A neutral Si vacancy (site 3 of 5) in CSi7 (Amm2) (32-atom cell, Si-rich) was studied in PET-OMat-S (machine-learned potential), where its defect formation enthalpy ΔHf equals 2.14 eV.
InGa2AlAs4 (Cm, no. 8) was studied in DFT-PBEsol, where its cell volume per atom equals 24.0 Å³/atom.
CdIn2S4 (Fd-3m) was studied in MACE-MPA-0 (machine-learned potential), where its heat of formation equals -0.61 eV/atom.
Within MACE-MPA-0 (machine-learned potential), MgZnO2 (Pmn21) is found to have a heat of formation of -2.17 eV/atom.
The (1 1 0) facet of zinc blende boron nitride (6.4 Å slab) was studied in revTPSS, where its ionization potential (IP) equals 6.62 eV.
Within DFT-PBEsol, As_Sb (site 1 of 7) in Ga4Al3Sb7 (Cm, no. 8) (1 of 21 replaced) is found to have a substitution energy E_sub of -0.50 eV.
Cl substituting for B (site 3 of 3) in hP12-WB2 (P63/mmc) (12.5% Cl) was studied in DFT-PBE, where its mean density of states in a window of roughly ±0.4 eV centred on EF equals 0.366 states/eV per atom.
A neutral P vacancy (site 5 of 6) in InGa5P6 (P1) (24-atom cell, from the pure elements) was studied in SevenNet-l3i5+D3(BJ) (machine-learned potential), where its defect formation enthalpy ΔHf equals 1.77 eV.
The (010) surface of orthorhombic MgSiN2 (Pna21) (9.7 Å film) was studied in DFT (LDA), where its ionization potential (IP) equals 5.61 eV.
Cd_Ag in KAg2SbS4 (I-42m, no. 121) (1 of 8 replaced) was studied in DFT-HSE06, where its maximum local spin moment equals 0.025 μ_B.
When GaTe0.5Se0.5 (alloy, monoclinic, C2/m) is measured, the band gap is 1.8 eV (nanostructure, photoluminescence). Within HSE06@PBE, Ga2TeSe (P3m1, no. 156) is found to have a calculated energy gap of 0.93 eV.
The (11-20) facet of delafossite CuYO2 (R-3m, no. 166) (5.3 Å slab) was studied in DFT-PBE, where its E_vac − E_CBM equals 1.91 eV.
The (100) surface of WGeSi (C2/m) (12.4 Å film) was studied in revPBE (remark: doubtful: it includes the strain energy of another functional's geometry), where its surface energy γ equals 1.75 J/m2.
Within DFT-PBE, the (0001) surface of WMo3 (R-3m) (5.5 Å film) is found to have a mean density of states in a window of roughly ±0.2 eV centred on EF of 1.110 states/eV per atom.
Ge_C× (site 3 of 4) in Si5C4Ge (Cm, no. 8) (30-atom cell, μi = μi(pure element)) was studied in DFT-PBEsol (remark: doubtful), where its defect formation enthalpy ΔHf equals 2.80 eV.
Mg4AsBr4Cl (P-6, no. 174) was studied in DFT-HSE06, where its calculated energy gap equals 2.84 eV.
Within DFT-PBE, a sheet of Ge4SSe3 is found to have an E_vac − E_CBM of 3.26 eV.
Within DFT-PBEsol, v_As× (next to 2 Al and 2 Ga) in InGaAlAs3 (Imm2, no. 44) (30-atom supercell) is found to have an average outward breathing displacement of the defect's nearest neighbours of -0.203 angstrom and a maximum host-atom displacement of 0.579 angstrom.
Within DFT-PBE, v_N× in GdInN2 (R-3m, no. 166) (28-atom supercell) (remark: doubtful) is found to have a net spin magnetization integrated over the cell of 48.44 μ_B and a maximum local spin moment of 6.741 μ_B.
Within MACE-MPA-0 (machine-learned potential), HfGeSn2O8 (Immm) is found to have a heat of formation of -2.23 eV/atom.
Within AM05, Sc substituting for Hf in HfTi3Si4 (Pm) (1 in 4) (remark: doubtful: it includes the strain energy of another functional's geometry) is found to have a substitution energy E_sub of 0.13 eV.
Within DFT-PBE, L12-ordered NiPd3 is found to have a magnetic moment per atom of 0.33 μ_B/atom.
Within MACE-MPA-0 (machine-learned potential), HfZr3O8 (P1, no. 1) is found to have a S-wave velocity of the polycrystalline material of 3.711 km/s and an elastic-constant Debye temperature TD of 543.6 K.
A neutral Al-on-Rh antisite in Ru3RhAl4 (Im-3m) (32-atom cell) was studied in vdW-DF-cx (remark: doubtful), where its mean density of states in a window of roughly ±0.4 eV centred on EF equals 0.637 states/eV per atom.